Compound	Symmetry	Method	Atomic volume [Å^3/atom]	expt.
Sr2SnO4 (strontium orthostannate)	Cmce, No. 64	GGA-PBEsol	15	-
intermetallic Ag8Sn	I4/mmm, No. 139	PET-OMat-S (machine-learned potential)	19	-
RbErO2 (rubidium erbium oxide)	R-3m, No. 166	MACE-MPA-0+D3(BJ) (machine-learned potential)	17	volume 16.66 Å³/atom (diffraction)
Hf4O2N3	Cm	GGA-PBEsol	12	-
intermetallic Hf2NbIr9	P-3m1, No. 164	HSE	15	-
intermetallic Fe5Pd	P2/m, No. 10	HSE12s	14	-
ZrMo6P4	P-6m2	r²SCAN	15	-
intermetallic Ir12Co2Ru	I4/m, No. 87	r²SCAN	14	-
NiPdPt2Fe2Mn4	I4mm, No. 107	PET-OMat-S (machine-learned potential)	14	-
RhPt	P4/nmm	PET-MAD-S 1.6 (machine-learned potential)	15	-
intermetallic Nb2CrCo	P4/mmm, No. 123	HISS	14	-
Zr5GaSn2	I4/mcm	r²SCAN	22	-
intermetallic V2IrRh5	Amm2, No. 38	HSE	13	-
K8Na3LiP4 (potassium sodium lithium phosphide)	Imm2, No. 44	PET-OMat-S+D3(BJ) (machine-learned potential)	28	-
rock-salt gallium arsenide	-	LDA	18	GaAs (F-43m): volume 22.59 Å³/atom (diffraction)
Ni2AgSn4	C2/m	r²SCAN+rVV10	20	-